HSEsol predicts that Ga2Se2Te [I41md, No. 109] (uniaxial strain ∥ [001]: -2%) has a volume per atom of 28 A^3/atom. Experiment gives unstrained Ga2Se2Te (I41md) a volume of 28.26 Å³/atom (diffraction).
rev-vdW-DF2 predicts that 2H-NbS2 [P63/mmc] (+6.75% shear strain between [1-100] and [0001]) (remark: without LO-TO splitting) has a maximum zone-center phonon frequency (no LO-TO splitting) of 400 cm⁻¹. In the lab, unstrained NbS2 (3-layer polytype, R3m) shows a highest zone-centre phonon of 450 cm⁻¹ (Raman spectroscopy).
optPBE-vdW gives Au2CdGeS3Se [Cm, No. 8] an E_f of -0.3 eV per atom.
DFT-r2SCAN predicts that Hf5Au [P4/mmm] has a crystallographic density Dx of 14.11 g/cm^3, a mean nearest-neighbour distance of 3.047 Å, a unit-cell edge length a of 3.179 Å, a lattice parameter c of 12.68 Å and a ⟨d⟩ from the Au site to its 12 NNs of 3.034 Å.
DFT-PBEsol predicts that InAl2P3 [Immm] has a volume per atom of 17 A^3/atom.
DFT-PBEsol gives KAgZn3O4 [Cm, No. 8] ((010)-plane biaxial strain: +2.4%) a volume per atom of 14 A^3/atom.
PET-MAD-S 1.6 (machine-learned potential) predicts that HfPt2Zn [P4/mmm, No. 123] has a bulk modulus B0 of 182 GPa.
PET-OMAD-S (machine-learned potential) gives Pb6CdS7 [I4/mmm, No. 139] an E_f of -0.5 eV per atom.
RPA@r2SCAN predicts that Bi3AlO [Pm-3m] has an E_f of 0.0 eV per atom.
DFT-PBEsol gives Hf2TaRu [P4/mmm] an elastic stiffness coefficient c13 of 129.4 GPa, an elastic stiffness coefficient c33 of 234.4 GPa, an elastic stiffness coefficient c44 of 92.54 GPa, a direction-averaged Drude plasma frequency of 5.593 eV, an intraband plasma frequency ωp (E ∥ ab) of 6.202 eV and an ωp ∥ c of 4.112 eV.
DFT-r2SCAN predicts that Ca3BrCl5 [Amm2, No. 38] has a volume per atom of 25 A^3/atom.
HSE06+D3 gives Zr3SeS5 [R3, No. 146] ((0001)-plane biaxial strain: +1%) (remark: without LO-TO splitting) a maximum zone-center phonon frequency (no LO-TO splitting) of 326 cm⁻¹.
DFT-PBEsol predicts that Cs4Sn3PbSb4 [P3m1, No. 156] has an aggregate shear-wave velocity VS of 1.467 km/s and a ΘD (elastic) of 141.9 K.
DFT-HSE06 predicts that LiNbCoAl [F-43m, No. 216] has a volume per atom of 13 A^3/atom.
AM05 predicts that SrAl2S4 [Cccm, No. 66] (remark: doubtful: it includes the strain energy of another functional's geometry) has an E_f of -1.4 eV per atom.
PET-OMat-S (machine-learned potential) gives HfTi2NbN4 [Pmm2, No. 25] a lowest q = 0 optical phonon frequency ν_opt (minus sign if imaginary) of 156.1 cm⁻¹.
mBEEF gives TiAg3Te4 [P-43m, No. 215] a volume per atom of 33 A^3/atom.
r2SCAN+D3(BJ) predicts that CuAgAl2C2O2Cl8 [P1, No. 1] (uniaxial strain ∥ [010]: -1.5%) (remark: without LO-TO splitting) has a maximum zone-center phonon frequency (no LO-TO splitting) of 2201 cm⁻¹.
MACE-MPA-0 (machine-learned potential) gives η-AuSn4 [Ccce, No. 68] (uniaxial strain ∥ [100]: -3%) a strain-induced change in total energy of 2.777 meV/atom and a σ (uniaxial, tension positive) of -1.124 GPa.
DFT-r2SCAN predicts that MnFe2Pt [R-3m, No. 166] (remark: not the ground state) has a magnetization M of 2.4 μ_B/atom.
DFT-r2SCAN predicts that CsK3Au2Bi2 [Pm, No. 6] has a mean Cs–neighbor distance (2 nearest neighbors) of 3.676 Å and a mean K–neighbor distance (2 nearest neighbors) of 3.524 Å.
r2SCAN+D3(BJ) predicts that In3Te4 [R-3m, No. 166] (remark: without LO-TO splitting) has a maximum zone-center phonon frequency (no LO-TO splitting) of 159 cm⁻¹.
DFT-HSE06 gives In3GaP2As2 [Amm2] (+2.25% shear strain between [100] and [010]) a lowest q = 0 optical phonon frequency ν_opt (minus sign if imaginary) of 48.98 cm⁻¹.
AFQMC predicts that InAlBP3 [Cm, No. 8] has a cohesive energy of 4.137 eV per atom.